First-principles data

crystal	symmetry	system	measured	method	remark	result
ordered InSe0.5S0.5	-	nanosheet, two layers, parallel, S over In	-	r²SCAN+D3(BJ)	-	lattice parameter a 3.942 angstrom; average nearest-neighbor distance 2.583 angstrom; thickness between the outermost atoms 13.55 angstrom; centre-to-centre interlayer spacing 8.317 angstrom
inverse Heusler Mn2CoGe	F-43m	-	a = 5.8 Å (polycrystal, powder XRD)	PBEsol	doubtful	lattice parameter a 5.650 angstrom; density 8.890 g/cc; average nearest-neighbor distance 2.447 angstrom; mean interatomic distance between cobalt and its 8 nearest neighbouring atoms 2.447 angstrom
Hf4C3S	No. 65	-	-	r2SCAN	-	lattice parameter a 6.813 angstrom; unit-cell edge length b 9.541 angstrom; length of lattice vector c 3.344 angstrom; density 11.95 g/cc; average nearest-neighbor distance 2.323 angstrom; mean interatomic distance between hafnium and its 6 nearest neighbouring atoms 2.390 angstrom
Ti3Sn	Pm-3n	-	Ti3Sn (P63/mmc): density = 6 g/cm³	r2SCAN	-	lattice parameter a 5.227 angstrom; density 6.099 g/cc; average nearest-neighbor distance 2.691 angstrom; mean interatomic distance between tin and its 12 nearest neighbouring atoms 2.922 angstrom